Computed values

Compound, Space group, Case, experimental value, Theory, Remark, Result
MgGeO3, P4mm, -, "MgGeO3 (Pbca): optical gap = 5.68 eV (polycrystal, 295 K, diffuse reflectance)", SCAN, -, calculated direct band gap 3.266 eV
HfZr2Zn3, P4/mmm, -, -, optPBE-vdW, -, calculated electronic band gap 0.00 eV
Hg2Li2SrP2, R-3m, -, -, DFT (r2SCAN), -, average volume per atom 21.0 Å³ per atom
SrMg2P2, I4/mmm, -, -, DFT (PBEsol), -, formation energy -0.85 eV/atom
ordered Sn0.25Si0.75Te2, C2, -, -, hybrid DFT (HSE06), -, calculated direct band gap 1.808 eV
IrSi, Pm-3m, same cell size and shape as CoSi, -, MS2, -, DOS near EF (about ±0.2 eV) 0.917 states/eV per atom; average vF 3.978 10⁵ m/s
Ir3Co4, R3m, +2% [1-100] uniaxial strain, -, DFT (PBEsol), -, length of lattice vector a 2.658 angstrom; unit-cell edge length c 43.12 angstrom; density ρ 15.54 g/cm^3; average nearest-neighbor distance 2.509 angstrom; minimum distance from Co to its nearest neighbors 2.434 angstrom; distance from cobalt to the furthest atom in its first coordination sphere 2.658 angstrom
MnGeO3, R32, -, -, rigid-ion Morse (force field), not the ground state, bulk modulus B 178 GPa
Ge2Ga2Te5, P-3m1, +1% biaxial strain in the (0001) plane, -, rev-vdW-DF2, -, DOS near EF (about ±0.2 eV) 0.371 states/eV per atom; mean in-plane stress (negative in compression) 0.732 GPa
Fe3Ir, Immm, -, -, MACE-MPA-0 (machine-learned potential), without LO-TO splitting, ω_max(Γ) 255 cm-1
FePO4, I4_1/a, P = 6 GPa, FePO4 (P3121) at ambient pressure: volume = 13.94 Å³/atom (diffraction), DFT (PBEsol), -, average volume per atom 8.9 Å³ per atom
LiSr2AuO4, P4/mmm, -, -, HSEsol, -, calculated electronic band gap 2.97 eV
PtFe5, C2/m, ferromagnetically ordered, -, hybrid DFT (HSE06), -, DOS near EF (about ±0.2 eV) 0.309 states/eV per atom; spin polarisation near the Fermi level -23.08 %; largest single-site spin moment (m_max) 3.211 Bohr magnetons
CsRb2CoO4, I-4m2, -, -, DFT (r2SCAN), doubtful: two programs disagree under PBEsol, largest single-site spin moment (m_max) 2.017 Bohr magnetons
Cs4CdZnSn2, C2/m, -, -, DFT (PBEsol), -, average volume per atom 43.0 Å³ per atom
H2CoO2, P-3m1, -, "density = 3.81 g/cm³ (β, C6 type), a = 3.19, c = 4.66 Å (brucite type)", rev-vdW-DF2, -, density ρ 4.000 g/cm^3; average nearest-neighbor distance 1.202 angstrom; length of lattice vector a 3.118 angstrom; unit-cell edge length c 4.583 angstrom; average distance from the Co site to its 6 nearest neighbors 2.092 angstrom
BeHgCuSe3, Imm2, -, -, hybrid DFT (HSE06), -, calculated electronic band gap 0.00 eV
PdCu15, P-6m2, -, -, DFT (r2SCAN), -, formation energy 0.00 eV/atom
PbS3, P21/m, at 1.5 GPa, -, hybrid DFT (HSE06), -, photon energy at which the absorption coefficient reaches 10 μm⁻¹ 1.292 eV; R(589 nm) 43.78 %; refractive index at a wavelength of 589 nm 3.812; extinction coefficient at 589 nm 1.992; refractive index at a wavelength of 193 nm 1.727; extinction coefficient at 193 nm 1.726
Ni3Fe2Co2, Imm2, -, -, PET-OMat-S (machine-learned potential), -, lowest zone-centre optic mode frequency (negative when imaginary) 81.53 cm-1
La4ZnNi3O10, P-1, -, -, hybrid DFT (HSE06), -, density ρ 6.730 g/cm^3; average nearest-neighbor distance 2.022 angstrom; length of lattice vector a 5.643 angstrom; lattice parameter b 5.642 angstrom; unit-cell edge length c 7.470 angstrom; average distance from the Zn site to its 4 nearest neighbors 1.971 angstrom
Hf3NiC, Cmcm, -, -, PBEsol+DMFT, -, largest long-lived d-shell local moment in the paramagnetic state 0.047 Bohr magnetons; maximum equal-time d-shell moment 1.057 Bohr magnetons; quasiparticle mass enhancement 1.064
PNO2F6, C2/m, P = 0.5 GPa, -, GW (G0W0 from r2SCAN), -, calculated electronic band gap 9.73 eV
La2PdMgSb2O2, P-4m2, -, -, MACE-MPA-0 (machine-learned potential), without LO-TO splitting, ω_max(Γ) 383 cm-1
Ca2LaPt2PdSn3, Amm2, -, -, DFT (PBEsol), -, formation energy -0.94 eV/atom
Cs4KCuO2Se, P4/mmm, -, -, SCAN+rVV10, -, formation energy -1.23 eV/atom
stannite-type Cu2ZnGeSe4, -, "ε_biax = +2.25% in the (110) plane, all other strains zero", -, DFT (PBEsol), -, strain energy per atom 10.29 meV/atom; mean in-plane stress (negative in compression) 3.266 GPa
pyrite-type ZnO2, -, -, -, RS-DDH, -, calculated direct band gap 5.262 eV
Zr2Au4Mg3, P-3m1, -, -, r2SCAN+SOC, doubtful: it includes the strain energy of another functional's geometry, formation energy -0.55 eV/atom
CClP, I4mm, at 1.5 GPa, -, MS2, -, mh* (harmonic average over directions) 1.108 m_e
W3GeSi5, I4mm, -, -, r2SCAN+rVV10, -, DOS near EF (about ±0.2 eV) 0.077 states/eV per atom
BSe, P-3m1, -, -, rev-vdW-DF2, -, average volume per atom 16.5 Å³ per atom